{"formula": "ordered SrTe0.5Se0.5", "sg": "No. 166", "xc": "HSE", "theoretical minimum vertical gap between the valence and conduction bands [eV]": 3.25}
{"formula": "SrSi3O7", "sg": "No. 4", "xc": "HSE", "theoretical minimum vertical gap between the valence and conduction bands [eV]": 6.74, "theoretical band gap with SOC [eV]": 6.65, "density [g/cc]": 2.89, "signed distance to the hull of all other phases (positive above) [meV per atom]": 44}
{"formula": "ordered Sn0.125Ge0.75Si0.125", "sg": "No. 111", "xc": "HSE", "theoretical minimum vertical gap between the valence and conduction bands [eV]": 0.39, "density [g/cc]": 5.06}
{"formula": "In12Ga4BiP15", "sg": "No. 115", "xc": "r²SCAN", "theoretical minimum vertical gap between the valence and conduction bands [eV]": 0.92}
{"formula": "ilmenite-type ZnTiO3", "sg": "No. 148", "experiment": "band gap 3.06 eV, density 5.12 g/cm³ (298 K)", "xc": "PBE0", "theoretical minimum vertical gap between the valence and conduction bands [eV]": 5.64, "density [g/cc]": 5.20}
{"formula": "KNdCl4", "sg": "No. 123", "xc": "HSE", "remark": "4f levels left out", "theoretical minimum vertical gap between the valence and conduction bands [eV]": 5.24}
{"formula": "Mg3Nb6O11", "sg": "No. 164", "xc": "HSE", "theoretical minimum vertical gap between the valence and conduction bands [eV]": 1.71, "theoretical band gap with SOC [eV]": 1.18, "density [g/cc]": 5.72, "signed distance to the hull of all other phases (positive above) [meV per atom]": -24}
{"formula": "Ca2ZnH6", "sg": "No. 136", "xc": "HSEsol", "theoretical minimum vertical gap between the valence and conduction bands [eV]": 3.23, "density [g/cc]": 2.23, "signed distance to the hull of all other phases (positive above) [meV per atom]": 192}
{"formula": "β-NaFeO2-type MgSiN2", "experiment": "MgSiN2 (Pna21): smallest direct gap 6.35 eV (film, optical transmittance)", "xc": "HSE", "theoretical minimum vertical gap between the valence and conduction bands [eV]": 6.02}
{"formula": "Na9Ag3BiNb3O16", "sg": "No. 160", "xc": "r²SCANh", "theoretical minimum vertical gap between the valence and conduction bands [eV]": 1.37, "density [g/cc]": 5.20, "signed distance to the hull of all other phases (positive above) [meV per atom]": 53}
{"formula": "BaMg2Bi2", "sg": "P-3m1", "xc": "HSE", "theoretical minimum vertical gap between the valence and conduction bands [eV]": 1.12, "theoretical band gap with SOC [eV]": 0.48}
{"formula": "Cu2Al2Te3S", "sg": "C2", "xc": "HSE", "theoretical minimum vertical gap between the valence and conduction bands [eV]": 2.05, "theoretical band gap with SOC [eV]": 1.93}